ScGa3N4 (Pm-3m) | SevenNet-l3i5 (machine-learned potential) | V/N: 10 A^3/atom
Ca3Gd2Al9 (R3m) | PBE+U | maximum site-projected spin moment: 7.070 μB
K2PdCl4 (P4/mmm), (100) in-plane biaxial strain of +3.6% | r2SCAN | V/N: 31 A^3/atom; vs measured: unstrained K2PdCl4 (P4/mmm): volume = 28.77 Å³/atom (diffraction)
PbAl2HfO6 (P4/mmm) | SCAN | calculated bandgap energy: 2.5 eV
Hf5As5O2 (C2/m) | MACE-MPA-0 (machine-learned potential) (remark: without LO-TO splitting) | ω_max(Γ): 409 1/cm
rutile NbO2 (P42/mnm) | SevenNet-0 (machine-learned potential) | bulk modulus K: 222 GPa; vs measured: NbO2 (distorted rutile (alpha), I41/a): bulk modulus = 236 GPa (single crystal, ultrasonic measurements)
PbS, two-dimensional structure | LDA | calculated lowest direct bandgap: 1.480 eV
InGaO3 (R3c), +4.5% axial strain in the [0001] direction | PBE+D3 | CBM effective mass: 0.17 m_e
Cd2SeTe (R-3m), (0001) in-plane biaxial strain of -2.4% | PBEsol | lattice strain perpendicular to the (0001) planes: 2.499 %
CrH2 (Fm-3m) | r2SCAN (remark: not the ground state; doubtful) | Hill-averaged shear modulus GH: 64.16 GPa | Young's modulus (Voigt–Reuss–Hill average): 151.6 GPa | elastic stiffness c11: 161.2 GPa | elastic stiffness c12: 38.41 GPa | elastic stiffness c44: 66.09 GPa | Voigt-Reuss-Hill Poisson ratio ν_VRH: 0.181
InAu2PbSn2 (R3m) | MACE-MPA-0 (machine-learned potential) (remark: without LO-TO splitting) | ω_max(Γ): 113 1/cm
Hf2SnNbO8 (Amm2) | PBEsol | ΔHf: -2.8 eV atom⁻¹